Computed values

InSb₅ (space group No. 71)
functional: r²SCAN+rVV10
calculated E_gap: 0.00 eV

Na2Ca2NCl3 (space group R-3m)
functional: GW (G0W0@r²SCAN)
calculated E_gap: 4.06 eV

AlF₆LiSn (space group No. 160)
functional: HSE06
calculated E_gap: 5.92 eV

CdSiSe3 (space group I-42d)
functional: HSE06
calculated E_gap: 2.68 eV

TeO3 (space group R-3c)
functional: HSE06
calculated E_gap: 3.02 eV
observed: band gap = 3.25 eV (VF3-type rhombohedral (phase I, beta-TeO3), powder)

magnesium tetrahydridoborate (space group No. 102)
functional: HSE06
calculated E_gap: 6.70 eV

Rb6Cd8O11 (space group C2/c)
functional: HSE06
calculated E_gap: 2.11 eV

Ba2PCl (space group R-3m)
functional: G0W0 with spin-orbit coupling
calculated E_gap: 2.27 eV

Ca3AlSb3 (space group Pnma)
functional: r²SCAN
calculated E_gap: 0.63 eV
observed: band gap = 0.65 eV

InS₂Y (space group No. 166)
functional: HSE06
calculated E_gap: 1.54 eV

Li2GeTe2 (space group P-3m1)
functional: HSE06
calculated E_gap: 1.57 eV

O₂Sc₂Se₁₁Ta₄ (space group No. 2)
functional: HSE06
calculated E_gap: 1.10 eV

Cu₃NbS₂Se₂ (space group No. 111)
functional: HSE06
calculated E_gap: 2.32 eV

rock-salt RbH (space group Fm-3m)
functional: HSE06
calculated E_gap: 3.91 eV
observed: optical gap = 4.91 eV (at an unstated temperature, by optical transmission)

Li2Cd3SiAs4 (space group I-42m), start: r²SCAN
functional: GW (G0W0@r²SCAN)
calculated E_gap: 1.12 eV

LiPb2Br5 (space group C2/c)
functional: r²SCAN+rVV10
calculated E_gap: 3.37 eV

brezinaite (Cr3S4) (space group C2/m)
functional: HSE06
calculated E_gap: 0.00 eV

platinic oxide (space group No. 60)
functional: r²SCAN
calculated E_gap: 0.63 eV
observed: PtO2 (P-3m1): band gap = 1.8 eV (nanostructure, quoted from Jin et al.)

IrNaP (space group No. 198)
functional: r²SCAN
calculated E_gap: 0.00 eV

demicheleite-(I) (bismuth thioiodide), start: PBE
functional: GW (G0W0@PBE)
calculated E_gap: 2.48 eV
observed: band gap = 1.59 eV

AsMg₆N₂Sb (space group No. 123)
functional: HSE06
calculated E_gap: 1.81 eV

MnZn2As2 (space group P-3m1)
functional: HSE06
calculated E_gap: 0.46 eV

AgO₆Pr₃ (space group No. 2)
functional: HSE06
remark: 4f levels left out
calculated E_gap: 2.48 eV

CsLiCdSe2 (space group I-4m2)
functional: an optimally tuned hybrid with spin-orbit coupling
calculated E_gap: 3.30 eV